First-principles data

compound; space group; system; theory; remark; magnetization M [Bohr magnetons per atom]; experiment
MnCuPt₆; I4/mmm; -; r2SCAN; -; 0.00; -
Fe2Rh3Ge; P-3m1; -; r2SCAN; -; 1.37; -
Fe3Sn2; R-3m; +3% biaxial strain in the (0001) plane, other dimensions held; r2SCAN; -; 1.42; unstrained Fe3Sn2 (R-3m): net moment 1.18 μB/atom (roughly, at 5 K)
GdOH; R-3m; -; HSE06; -; 2.33; -
Gd2CrO6; I-42m; -; r2SCAN; -; 1.56; -
Cr₂Co₃Ir₃; Fmmm; under uniaxial strain of +0.75% in the [100] direction; SOGGA; doubtful; 0.10; -
MnFe₅Pt₂; Pmmm; -; BLYP; -; 2.25; -
CoB; P-6m2; on the lattice of RuB; LDA; -; 0.00; -
CrPt3Se8; C2/m; -; OFR2; -; 0.23; -
Mn₃Si (trimanganese silicide); Pm3̄n; pressurized to 4 GPa; r2SCAN; -; 1.22; -
Zn3PrBi2; P-3m1; on the lattice of Li3PrBi2; PBEsol; -; 0.38; -
NaMnO2; P2/c; +0.75% uniaxial strain along [001]; r2SCAN; -; 0.00; -
Li2NiBr5; Cm; -1.6% biaxial strain in the (010) plane; PBEsol; -; 0.00; -
Heusler NbCo2Al; Fm-3m; -; r2SCAN; -; 0.50; saturation moment per atom 0.338 μB (at 4.2 or 5 K)
TiVS₂Se₂; P3̄m1; -; HSE06; -; 0.18; -
Mn2Ga5; P4/mbm; +3.6% biaxial strain in the (110) plane; PBEsol; -; 0.63; unstrained Mn2Ga5 (P4/mbm): saturation moment per atom 0.3871 μB (magnetisation measurement)